crystal, space group, case, theory, remark, calculated energy band gap [eV], lab value
monoclinic Re3Ru, No. 11, -, WC, -, 0.00, -
CaIrO3-type gallium(III) oxide, No. 63, -, GW (G0W0 from r²SCAN), -, 3.40, "Ga2O3 (β): band gap 4.6 eV (bulk sample, REELS)"
tetragonal AgAl4Co3, No. 123, -, HSE12s, -, 0.00, -
MgHg3S2Se2, R3m, on the lattice of MgPb3S2Se2, DFT-HSE06, -, 0.65, -
tetragonal Cr2Ge2Th, No. 139, -, DFT-PBEsol, -, 0.00, -
inverse perovskite GeOSr3, No. 62, -2.4% [010] uniaxial strain, PBEsol0, "doubtful: the k-mesh, or the interpolation on it, may be too coarse", 1.31, -
TiAl6, C2/m, -, PBEsol+DMFT, -, 0.00, -
zinc iodide, -, two-dimensional (2D) nanosheet, HSE06@PBE, -, 2.87, -
orthorhombic NiPdV, No. 59, -, DFT-r2SCAN, -, 0.00, -
tetragonal Ca3GeO5, No. 140, -, DD-PBE0, -, 5.22, -
Pt5CuAl4, P4/mmm, on the lattice of Ni5CuAl4, PBEsol+SOC, -, 0.00, -
In2Mg2O5, P-3m1, -, DFT-HSE06, -, 3.57, -
tetragonal Ag2AuIn, No. 123, -, DFT-HSE06, -, 0.00, -
tetragonal AlRh5Zn4, No. 123, -, DFT-HSE06, -, 0.00, -
tetragonal Au4Bi4Cu, No. 121, -, DFT-r2SCAN, -, 0.00, -
cubic Cl6Cs2Np, No. 225, -, DFT-PBEsol, doubtful, 0.00, -
tetragonal AlB2InN4, No. 121, -, DFT-HSE06, -, 4.21, -
tetragonal Ba2CdF2Se2, No. 115, "+1.2% shear, axes [100] and [001]", DFT-HSE06, -, 2.89, -
tetragonal Al8Ni3Rh3Ru2, No. 123, P4/mmm atomic arrangement with 50% mixed pairs, r²SCAN+rVV10, -, 0.00, -
C2H8ClN5O, P-1, -3% uniaxial strain along [001], SCAN0, -, 6.75, -
LiO, Cmce, -, DD-r²SCANH, -, 7.71, "LiO (P63/mmc): optical gap 3.0 eV (powder, 295 K, UV/Vis diffuse reflectance)"
tetragonal O6Pb2RuTa, No. 123, (110) in-plane biaxial strain of +1%, PBEsol+DMFT, -, 0.00, -
hexagonal platinum(II) oxide, No. 186, -, DFT-HSE06, -, 0.00, PtO (phase not stated): band gap 1.3 eV (anodic passive film on the metal)
trigonal CsKNaP, No. 164, -, r²SCAN0, -, 1.89, -
tetragonal AgAl2Se4, No. 111, at the lattice parameters of AgAl2Te4, DFT-HSE06, -, 0.00, -
trigonal Mo3Se2Te4, No. 156, -, rev-vdW-DF2, -, 0.44, -
orthorhombic AsGa4N2Sb, No. 25, -, DFT-HSE06, -, 0.00, -
BaCaSeTe, P2/m, Pm order with 67% unlike pairs, DFT-HSE06, -, 2.41, -
Cu2Sb-type manganese aluminum germanide, No. 129, "uniaxial ε_[100] = +1%, ε⊥ = 0", TASK, -, 0.00, "unstrained MnAlGe (P4/nmm): band gap 0 eV (metallic, no gap)"
trigonal Cd6Mg2S5Se3, No. 156, at the lattice parameters of Mg2Zn6S5Se3, r²SCANh, -, 2.23, -
triclinic CdInNaS4Zn, No. 1, -, TM, -, 1.44, -
CaPt2Al, P4/mmm, -, DFT-HSE06, -, 0.00, -